Calculated properties

Within DFT-PBEsol, CrPt2V (P4/mmm) is found to have a maximum local magnetic moment of 2.37 μ_B, a spontaneous magnetization of 0.00 T, an unsigned degree of spin polarisation at E_F of 0.0 % and an energy by which FM order is favored over the best competing order of -276 meV per magnetic atom.
CaCuLuS3 (P21/m) was studied in HSEsol, where its calculated band gap equals 1.59 eV.
Mn2O3 (manganese sesquioxide) (R-3) was studied in r2SCAN+U+rVV10, where its net magnetic moment μ equals 0.00 μB/atom.
Al4Ge2OsY2 (I4/mmm) was studied in DFT-r2SCAN, where its mean atomic volume equals 19.4 Å3/atom.
AlBiO3 (Pbcm) was studied in DFT-r2SCAN, where its heat of formation equals -2.27 eV/atom.
Within r2SCAN+U, BaK2MnO8V2 (P-3m1) (remark: the magnetic order is undecided) is found to have a maximum local magnetic moment of 4.23 μ_B, a spontaneous magnetization of 0.28 T and an energy by which FM order is favored over the best competing order of 0.0 meV per magnetic atom.
Within DFT-r2SCAN, Ag2F6Tc (P42/mnm) (remark: the magnetic order is undecided) is found to have a net magnetic moment μ of 0.33 μB/atom.
Within DFT-r2SCAN, C2CoNp (P4/nmm) is found to have a maximum local magnetic moment of 2.80 μ_B, a spontaneous magnetization of 0.00 T, an unsigned degree of spin polarisation at E_F of 0.0 % and an energy by which FM order is favored over the best competing order of -29.7 meV per magnetic atom.
Within DFT-r2SCAN, AcGe (Cmcm) is found to have a net magnetic moment μ of 0.24 μB/atom.
Within HSE06+D3, Bi2CaMgZn (P3m1) is found to have a heat of formation of -0.54 eV/atom.
Within HSEsol, Rb2CuRhCl6 (P-3m1) is found to have a calculated min. direct gap of 2.13 eV, a density ρ of 3.67 g/cm³ and a ΔE vs. competing phases of 11 meV atom⁻¹.
Br6Rb2Tc (Fm-3m) was studied in r2SCAN+rVV10, where its density ρ equals 4.41 g/cm³, its ΔE vs. competing phases equals -117 meV atom⁻¹ and its cohesive energy (E_coh) equals 3.22 eV/atom.
RuSi2P4 (Cm) was studied in DFT-HSE06, where its calculated band gap equals 1.56 eV.
ThCo2B6 (Immm) was studied in DFT-r2SCAN, where its heat of formation equals -0.44 eV/atom.
Within DFT-r2SCAN, CoFeZr (Imma) is found to have a maximum local magnetic moment of 2.56 μ_B, a spontaneous magnetization of 0.75 T, an unsigned degree of spin polarisation at E_F of 14 % and an energy by which FM order is favored over the best competing order of 24 meV per magnetic atom.
Within DFT-r2SCAN, Al2PdS4 (Fddd) is found to have a mean atomic volume of 25.2 Å3/atom.
Within DFT-HSE06, LiNaTe (P63mc) is found to have a calculated band gap of 3.00 eV.
D019 Ni3Zr was studied in DFT-r2SCAN, where its rigidity modulus equals 78 GPa and its Young's modulus of elasticity equals 205 GPa.
Within HSE06+D3, Br6GeZr (R-3) is found to have a calculated min. direct gap of 2.63 eV, a density ρ of 4.64 g/cm³ and a ΔE vs. competing phases of 31 meV atom⁻¹.
As2CuMn2Na (I41md) (transition: Néel) was studied in r2SCAN fit to orders, Monte Carlo, where its Néel point from a spin-model fit to magnetic orders equals 307 K.
Within DFT-r2SCAN, Yb2O3 (ytterbia) (R-3c) is found to have a density ρ of 9.51 g/cm³, a ΔE vs. competing phases of 68 meV atom⁻¹ and a cohesive energy (E_coh) of 5.91 eV/atom. In experiments on Yb2O3 (Ia-3), the density is 9170 kg/m³.
Within DFT-PBE, LaB4 (lanthanum tetraboride) (P4/mbm) is found to have a net magnetic moment μ of 0.00 μB/atom.
Within DFT-PBE, CrMn2O6Sb (R3) is found to have a mean atomic volume of 11.5 Å3/atom. In experiments on CrMn2O6Sb (P21/c), the volume is 10.63 Å³/atom (300 K, diffraction).
arsenopyrite-type RhP2 (P21/c) was studied in r2SCAN+rVV10, where its bulk modulus K equals 186 GPa.